compound & symmetry & system & functional & remark & result & measured \\
\hline
monoclinic CuSc$_{2}$KO$_{4}$ & C2/m, No. 12 & under 4 GPa & GGA-PBEsol & - & a 12.74 Å; unit-cell edge length b 3.184 Å; density 4.195 g/cc; avg. NN distance r$_{NN}$ 1.987 Å; smallest first-neighbour distance of scandium 1.974 Å; relative volume variation -4.823 % & - \\
trigonal Al$_{3}$PAsSb & P3m1, No. 156 & under 4 GPa & HSE06@PBE & - & calculated minimum direct band gap 1.409 eV & - \\
CsKCr4As4 & C2/m & at 2 GPa & PET-OMat-S (machine-learned potential) & - & mean atomic volume 20 Å3/atom & - \\
orthorhombic SnHfO$_{4}$ & Cmmm, No. 65 & - & rSCAN & - & calculated minimum direct band gap 3.006 eV & - \\
monoclinic WMoS$_{4}$ & C2/m, No. 12 & -0.5% equibiaxial strain in (100) & PBE+D3(BJ) & - & a 24.84 Å; unit-cell edge length b 3.136 Å; c lattice constant 5.432 Å; density 6.565 g/cc; avg. NN distance r$_{NN}$ 2.398 Å; smallest first-neighbour distance of sulfur 2.396 Å & - \\
tetragonal ZnPb$_{3}$O$_{4}$ & P4/mmm, No. 123 & - & rVV10 & without LO-TO splitting & highest Γ-point phonon frequency 507 cm-1 & - \\
monoclinic ZnCd$_{2}$MgO$_{4}$ & Pm, No. 6 & - & DFT-LDA & - & calculated minimum direct band gap 0.502 eV & - \\
t-ZrO$_{2}$ & - & under 6 GPa & r²SCAN & without LO-TO splitting & highest Γ-point phonon frequency 675 cm-1 & ZrO2 (tetragonal, P42/nmc) at ambient pressure: highest zone-centre phonon 648 cm⁻¹ (powder, Raman spectroscopy) \\
tetragonal NiFe$_{4}$ & I4/mmm, No. 139 & - & GGA-PBEsol & - & electronic density of states near the Fermi level (within about 0.2 eV) 0.815 states/eV per atom; spin polarization near the Fermi level -20.07 %; largest local magnetic moment (spin contribution) 2.490 μB & - \\
antiperovskite Na$_{3}$OCl & - & - & HSE06@PBE & - & calculated minimum direct band gap 3.558 eV & - \\
cubic SnBaO$_{3}$ & Pm$\bar{3}$m, No. 221 & lattice fixed to that of BaPbO$_{3}$ & r²SCAN & - & calculated minimum direct band gap 1.015 eV & unstrained SnBaO3 (Pm-3m): smallest direct gap 3.5 eV (single crystal, onset of direct absorption, approximate, ellipsometry) \\
calcite-type ZnCO$_{3}$ & - & - & SCAN & - & calculated band-gap energy 4.4 eV & - \\